Computed values

| Compound | Symmetry | Case | Theory | Remark | Result | experimental value |
|---|---|---|---|---|---|---|
| VReS4 (vanadium rhenium sulfide) | - | atomically thin sheet, +1% biaxial strain in its plane | GLLB-SC | - | harmonic mean of the directional hole effective masses 2.247 m0 | - |
| Sb2RuAlO6 | C2/m, no. 12 | - | DFT (r2SCAN) | doubtful: it includes the strain energy of another functional's geometry | formation enthalpy -1.5 eV atom⁻¹ | - |
| InB3Sb4 | P-43m | - | hybrid DFT (HSE06) | - | computed bandgap 0.0 eV | - |
| LaRu4P12 (lanthanum ruthenium phosphide) | Im-3, no. 204 | - | rSCAN | doubtful: it includes the strain energy of another functional's geometry | formation enthalpy -0.8 eV atom⁻¹ | - |
| HfZr3Cr2N6 (hafnium zirconium chromium nitride) | P-3m1, no. 164 | - | MACE-MPA-0 (machine-learned potential) | - | incompressibility 202 GPa | - |
| Co2NBr | P3m1, no. 156 | - | DFT (PBE) | doubtful | magnetization M 0.2 μ_B/atom | - |
| La-Bi compound LaBi2 | Cmce, no. 64 | - | DFT (PBEsol) | - | formation enthalpy -0.7 eV atom⁻¹ | - |
| SrCaSn2O6 (strontium calcium tin oxide) | I-42m, no. 121 | - | DFT (PBE) | - | ρ 5.746 g/cm3; average nearest-neighbor distance 2.167 Å; a 5.674 Å; unit-cell parameter c 8.279 Å; mean distance d_avg of the 6 nearest atoms from the Sn site 2.076 Å | - |
| alpha-Sn | Fd-3m, no. 227 | - | DFT (r2SCAN) | - | mean atomic volume 35 Å³ per atom | volume 34.19 Å³/atom (diffraction) |
| Ni-Fe compound Ni3Fe | I4/mmm, no. 139 | - | DFT (PBE) | - | electronic DOS in a window of about ±0.2 eV centered on the Fermi energy 1.015 states/eV per atom; mean Fermi velocity ⟨vF⟩ 2.375 10⁵ m/s; spin polarization near EF -68.64 %; maximum local spin moment 2.866 μB; energy relative to the Pm-3m phase 17.98 meV per atom | Ni3Fe (Cu3Au type, Pm-3m): ordered moment 2.97 μB (for Fe, ordered, neutron diffraction) |
| PbSi3C3Sn | P3m1 | - | DFT-LDA | - | electronic DOS in a window of about ±0.2 eV centered on the Fermi energy 0.225 states/eV per atom | - |
| BiSbGa2Te6 | - | atomically thin sheet, +1.5% biaxial strain in its plane | DFT (PBE) | doubtful | harmonic mean of the directional hole effective masses 0.675 m0 | - |